Formula, Space group, System, Method, Remark, Theoretical smallest direct gap [eV], expt.
rock-salt muriate of potash, -, at 4 GPa, GW (G₀W₀@PBE), -, 8.557, "KCl (NaCl type, Fm-3m) at ambient pressure: band gap = 8.5 eV"
cubic zirconium(IV) oxide, -, -, GW (G₀W₀@LDA), -, 5.364, "ZrO2 (monoclinic, P21/c): smallest direct gap = 5.3 eV (electron energy loss spectroscopy)"
Zr2S3Se, -, freestanding sheet, HSE06, -, 1.917, -
Rb2CaH2Cl2, P4/mmm, -, WC, -, 3.564, -
rock-salt strontium monoxide, Fm-3m, at 20 GPa, r²SCAN, -, 3.584, "SrO (NaCl structure, Fm-3m) at ambient pressure: smallest direct gap = 5.79 eV (2 K, at X)"
tetragonal PbSi6C7, I-4m2, -, PBE, -, 0.786, -
monoclinic ScAlO3 (scandium orthoaluminate), C2/m, -, LDA, -, 3.985, -
InGaPAs, R3m, +1.5% biaxial strain in the (0001) plane, MS2, -, 0.341, -
Mg2SnSiO6, R3, -, PBEsol, -, 3.334, -
hexagonal MoWSe2Te2, P-6m2, +1% uniaxial strain along [11-20], TASK, -, 0.708, -
monoclinic SiGe5N8, Pm, -0.75% uniaxial strain along [001], r2SCAN+D3(BJ)-ATM, -, 3.164, -
YCuTe2, P3m1, -, PBE0, -, 2.720, -
trigonal Zn2SeTe, P3m1, +0.75% biaxial strain in the (11-20) plane, LDA, -, 0.360, "unstrained ZnSe0.5Te0.5 (alloy, F-43m): band gap = 2.12 eV"
Ge3Si3N8, Pm, "-1.5% biaxial strain in the (100) plane, other dimensions held", HSE06@PBE, -, 5.191, -
orthorhombic SiGe, Pmma, +3.6% shear strain between [010] and [100], PW91, doubtful: the gap is so narrow that the bands may be crossed or inverted, 0.509, -
trigonal AlGaAs2, P3m1, -, HSE06@PBE, -, 1.595, -
orthorhombic Zr2PbSrO6, Pmm2, -, PBEsol, -, 3.268, -
1T-stannic selenide, P-3m1, -, HSE06, -, 1.528, smallest direct gap = 1.62 eV (optical measurement)
PbCdS2, P3m1, -, GLLB-SC, -, 3.110, -
rhombohedral potassium metaniobate, -, +1% uniaxial strain along [11-20], PBEsol, -, 2.940, -
orthorhombic GaB2As3, Imm2, +0.5% biaxial strain in the (001) plane, HSE06@PBE, -, 1.527, -
trigonal CdZnTe2, P3m1, -, HSE06@PBE, -, 1.340, -
CdI2-type hafnium(IV) selenide, -, -, PW91, -, 1.350, "smallest direct gap = 2.02 eV (1T, reflectivity)"
Hg3PO4Cl, P213, -, PBEsol, -, 2.586, -
monoclinic AlB2N2P, Cm, "+1% biaxial strain in the (001) plane, other dimensions held", PBE+D3(BJ), -, 1.242, -
Ga7P4As3, Cm, -, HSE06@PBE, -, 2.097, -
orthorhombic Zr2CaBaO6, Amm2, -, PBEsol, -, 3.640, -
orthorhombic silicon(IV) selenide, -, -, GLLB-SC, -, 3.231, -
Bi4Ti3O12, C2/m, at 12 GPa, PBE, -, 2.533, -
SnBrI, -, "freestanding sheet, on the lattice of PbBrI", HSE06@PBE, -, 3.309, -
SnSb2Te4, -, freestanding sheet, HSE06, doubtful, 1.000, -
hexagonal tripotassium bismuthide, P6_3/mmc, -, r²SCAN, -, 0.415, -